SrErCuS3 (Cmcm): theory against experiment

### Volume
| source | value | notes |
|---|---|---|
| r2SCAN | 21.4 Å³/atom | calculated |
| experiment | 21.42 Å³/atom | 298 K, diffraction |